Calculated properties

DFT (PBEsol) predicts that FeCoPt (space group Imm2) (-1% uniaxial strain along [010]) has a volume of 12.4 Å³ per atom.

DFT (PBEsol) predicts that GaAlPSb (space group P2221) has a volume of 24.3 Å³ per atom.

DFT (PBEsol) predicts that fluorite-type CoSi2 (space group Fm-3m, cubic) (under biaxial strain of -4.5% in the (001) plane) has a volume of 12.2 Å³ per atom. Measurements on unstrained CoSi2 (Fm-3m) find a volume of 12.87 Å³/atom (diffraction).

rev-vdW-DF2 predicts that InGe2BiSe5 (space group P3m1, trigonal) has a volume of 25.5 Å³ per atom.

PET-MAD-S 1.6 (machine-learned potential) predicts that Hg2SSe (space group P3m1) has a volume of 28.0 Å³ per atom.

DFT (PBEsol) gives NiPdCoSi6 (space group Imm2, orthorhombic) (uniaxial [010] strain of +0.8%) a volume of 13.7 Å³ per atom.

optB88-vdW gives GeBi2Te4 (space group R-3m, rhombohedral) (under biaxial strain of -3% in the (0001) plane) a volume of 33.0 Å³ per atom. Experiment gives unstrained GeBi2Te4 (R-3m) a volume of 29.61 Å³/atom (diffraction).

DFT (PBEsol) gives MoW2Si6 (space group C222, orthorhombic) a volume of 13.3 Å³ per atom.